Computed values

With r²SCAN, we obtain for tetragonal ordered Zr$_{2}$Ni$_{2}$Al$_{0.5}$Ga$_{0.5}$Sb (I$\bar{4}$) a mean atomic volume of 18.1 A^3/atom.
With PBEsol+DMFT, we obtain for hexagonal Co$_{2}$Ir (P$\bar{6}$m2) (on the lattice of Ru2Ir) a largest screened d-shell local moment in the paramagnetic phase of 1.222 μB, a largest unscreened (instantaneous) d-shell local moment of 1.783 μB and a mass enhancement m*/m of 2.760.
With r²SCAN, we obtain for CsHTe3 (P21) (remark: without LO-TO splitting) a highest-frequency Γ mode without LO–TO splitting of 1830 cm^-1.
Calculations on cubic carbon (Fd$\bar{3}$m) (-3% biaxial strain in the (110) plane) with r²SCAN yield a static dielectric constant of 5.7. When unstrained C (Fd-3m) is measured, the static permittivity is 5.7 (roughly).
With HSE12, we obtain for 1T-VS2 (P-3m1) a maximum site-projected spin moment of 1.186 μB.
Calculations on trigonal lithium aluminum ditelluride (P3m1) with PET-OMAD-S (machine-learned potential) yield a mean atomic volume of 26.0 A^3/atom.
With GGA-PBEsol, we obtain for LiAlS2 (P3m1) an electron band mass of 0.56 mₑ.
With PET-MAD-S 1.6 (machine-learned potential), we obtain for RbCdBiF6 (P312) a mean atomic volume of 20.9 A^3/atom.
Calculations on triclinic ordered Hg$_{0.5}$Cd$_{0.5}$Se$_{0.5}$Te$_{0.25}$S$_{0.25}$ (P1) with AM05 yield a formation energy of -0.35 eV per atom.
With PET-OMat-S (machine-learned potential), we obtain for trigonal ordered Ga$_{0.5}$Al$_{1.5}$NAs (P3m1) a mean atomic volume of 16.7 A^3/atom.
With r²SCAN, we obtain for orthorhombic MgZn$_{5}$Te$_{6}$ (Pmm2) an electron band mass of 0.13 mₑ.
With GGA-PBEsol, we obtain for TaCr2Mn (F-43m) (+1.2% biaxial strain in the (111) plane) a near-Fermi-level density of states (DOS, window half-width ≈ 0.2 eV) of 0.681 states/eV per atom, an average band velocity magnitude at E$_{F}$ of 2.371 10⁵ m/s, an E$_{strain}$ of 3.892 meV atom⁻¹ and a half-trace of the in-plane stress tensor (compression negative) of 4.087 GPa.
With HSE06, we obtain for GeC (R-3m) (-1% biaxial strain in the (0001) plane) a calculated smallest valence-to-conduction band gap at the same k-point of 2.947 eV.
Calculations on orthorhombic Ta$_{5}$V (Cmmm) (+0.75% biaxial strain in the (010) plane) with r²SCAN (remark: without LO-TO splitting) yield a highest-frequency Γ mode without LO–TO splitting of 220 cm^-1.
With WC, we obtain for trigonal Ti$_{3}$NbAl$_{2}$N$_{2}$ (P3m1) a near-Fermi-level density of states (DOS, window half-width ≈ 0.2 eV) of 0.464 states/eV per atom.
With HSE06, we obtain for CsRbNa2TiTe4 (P2) a calculated band gap of 2.19 eV.
With GGA-PBEsol, we obtain for monoclinic Sr$_{2}$BaPbS$_{4}$ (P2/m) a static dielectric constant of 24.2.
Calculations on monoclinic Al$_{3}$P$_{2}$Sb (Cm) with r²SCAN (remark: without LO-TO splitting) yield a highest-frequency Γ mode without LO–TO splitting of 434 cm^-1.
Calculations on trigonal Hf$_{2}$ZrS$_{4}$Te$_{2}$ (P3m1) (at 4 GPa) with LDA yield a mean atomic volume of 21.1 A^3/atom.
Calculations on rhombohedral ScAu$_{2}$Ga$_{4}$ (R$\bar{3}$m) with GGA-PBEsol yield a formation energy of -0.44 eV per atom.
Calculations on Heusler MnCo$_{2}$Ge (+0.8% uniaxial strain along [111]) with WC yield a net spin moment of 1.25 μB/atom. Experiment gives unstrained MnCo2Ge (Fm-3m) a saturation moment per atom of 1.278 μB (saturation magnetisation).
Calculations on AgCuAl4 (R-3m) with PET-MAD-S 1.6 (machine-learned potential) yield a minimum optical phonon frequency ω$_{min}$ at the Γ point (imaginary modes negative) of 88.68 cm^-1.
With mBEEF, we obtain for tetragonal Hf$_{2}$VAu (P4/mmm) (remark: doubtful: the average over energy may be far from the value at the Fermi level itself, and can even change the other way) a near-Fermi-level density of states (DOS, window half-width ≈ 0.2 eV) of 0.985 states/eV per atom.
With TPSS, we obtain for rutile WO2 (P42/mnm) a near-Fermi-level density of states (DOS, window half-width ≈ 0.4 eV) of 0.266 states/eV per atom.